Simulation summary

SCAN gives CdGa2S4 in Fd-3m (lattice parameters set to CdIn2S4 values) a m_h* (harmonic average over directions) of 0.800 m_e. Measurements on unstrained CdGa2S4 (I-4) find a hole mass of 0.59 m_e (single crystal, 10 K, analysis of measured exciton spectra). DFT-PBE gives O8TiZr3 in I-42m (-1.5% biaxial strain parallel to (001)) a m_h* (harmonic average over directions) of 1.578 m_e, an energy relative to the unstrained structure of 7.703 meV per atom and a mean in-plane stress σ_∥ (positive = tensile) of -7.396 GPa. DFT-PBE gives an atomically thin sheet of InTe a m_h* (harmonic average over directions) of 0.827 m_e and a mean 2D Young's modulus of 18.62 N/m. DFT-PBE predicts that Al2Ga3InP6 in Pm ([010] axis strained by +1.5%, remaining dimensions unchanged) (remark: doubtful) has a m_h* (harmonic average over directions) of 0.246 m_e.